{"formula": "monoclinic AgCrP2S6 (silver chromium thiophosphate)", "sg": "P2/c", "measured": "optical gap = 1.32 eV (300 K, absorption onset from transmission and reflection)", "xc": "r2SCAN+rVV10", "calculated Eg^dir [eV]": 1.57}
{"formula": "monoclinic AsPSiZn", "sg": "Cc", "xc": "DFT (r2SCAN)", "calculated Eg^dir [eV]": 1.42}
{"formula": "monoclinic Lu2Si2O7 (lutetium pyrosilicate)", "sg": "P21/c", "measured": "Lu2Si2O7 (C2/m): optical gap = 7.15 eV (10 K, exciton peak in synchrotron VUV luminescence excitation)", "xc": "DFT (r2SCAN)", "calculated Eg^dir [eV]": 5.49}
{"formula": "orthorhombic BiGd3O7", "sg": "Cmcm", "xc": "DFT (r2SCAN)", "calculated Eg^dir [eV]": 1.98, "calculated band gap in the presence of spin-orbit coupling [eV]": 1.76}